Simulation summary

## magnesium mercury selenide (MgHg$_{3}$Se$_{4}$) (space group I-42m, No. 121)
hybrid DFT (HSE06) results
calculated band gap: 0.75 eV

## Co$_{4}$V$_{4}$SiGe$_{3}$ (space group P-43m, No. 215), at a pressure of 4 GPa
hybrid DFT (HSE06) results
calculated band gap: 1.58 eV

## AgCd2AlTe4 (space group I-42m), at 1.5 GPa
DFT (r2SCAN) results
calculated band gap: 1.51 eV

## NiRe2O8 (space group P-3m1), +3% biaxial strain in the (0001) plane
hybrid DFT (HSE06) results
calculated band gap: 5.02 eV

## Sc8Se7S5 (space group C2)
hybrid DFT (HSE06) results
calculated band gap: 1.42 eV

## Ga$_{3}$AgAs$_{2}$Se$_{2}$ (space group P-4m2, No. 115), (110) biaxial strain, ε = +2.4%
hybrid DFT (HSE06) results
calculated band gap: 0.74 eV

## PbHg3Te4 (space group P-43m)
hybrid DFT (HSE06) results
calculated band gap: 0.40 eV

## Hf$_{2}$N$_{2}$Se (space group P6$_{3}$/mmc, No. 194)
HISS results
calculated band gap: 1.90 eV

## Al8P4As3Sb (space group P3m1)
DFT (PBEsol) results
calculated band gap: 0.27 eV

## zinc cadmium sulfide (Zn$_{3}$CdS$_{4}$) (space group P-43m, No. 215)
hybrid DFT (HSE06) results
calculated band gap: 2.79 eV
measured: Cd0.25Zn0.75S (alloy, P63mc): band gap 3.2 eV (film, optical absorption)

## 2H-WS$_{2}$, at a pressure of 4.5 GPa
HSE06+D3(BJ) results
calculated band gap: 1.27 eV
measured: WS2 (P63/mmc) at ambient pressure: band gap 1.4 eV (bulk, indirect)

## intermetallic MgTi$_{2}$Ir (space group Fm-3m, No. 225)
hybrid DFT (HSE06) results
calculated band gap: 0.00 eV

## hafnium carbide (Hf$_{5}$C) (space group R-3m, No. 166)
r²SCAN+SOC results
calculated band gap: 0.00 eV

## beta-CdAg$_{2}$I$_{4}$ (space group I-42m, No. 121), (100) biaxial strain, ε = -2.4%
hybrid DFT (HSE06) results
calculated band gap: 2.93 eV

## sodium indium gallium sulfide (Na$_{2}$InGaS$_{4}$) (space group I-4, No. 82), in the Na$_{2}$InGaSe$_{4}$ lattice
hybrid DFT (HSE06) results
calculated band gap: 2.94 eV

## Cd$_{3}$SrC$_{4}$N$_{8}$ (space group R-3m, No. 166)
TASK results
calculated band gap: 3.38 eV

## ZnSr$_{3}$N$_{2}$O (space group P4/mmm, No. 123)
WC results
calculated band gap: 0.85 eV

## HfCu$_{2}$Ba$_{2}$Se$_{4}$S (space group Cm, No. 8)
HISS results
calculated band gap: 1.20 eV

## InCuSr$_{2}$O$_{3}$S (space group P4/nmm, No. 129), (001) biaxial strain, ε = +1.6%
DSH results
calculated band gap: 2.95 eV
measured: unstrained InCuSr2O3S (P4/nmm): band gap 2.29 eV (powder, diffuse reflectance)

## magnesium cadmium oxide (Mg$_{6}$CdO$_{7}$) (space group Immm, No. 71)
hybrid DFT (HSE06) results
calculated band gap: 4.14 eV

## ScNbP2 (space group R-3m), on the lattice of ScZrP2
TM results
calculated band gap: 0.00 eV

## zirconium niobium carbide (ZrNbC) (space group P-62m, No. 189), in the ZrWC lattice
DFT (PBEsol) results
calculated band gap: 0.00 eV

## intermetallic RuRh$_{4}$Al$_{5}$ (space group P4/m, No. 83)
hybrid DFT (HSE06) results
calculated band gap: 0.00 eV

## cadmium mercury zinc selenide (CdHgZn$_{5}$Se$_{7}$) (space group R3m, No. 160)
CAM-B3LYP results
calculated band gap: 3.66 eV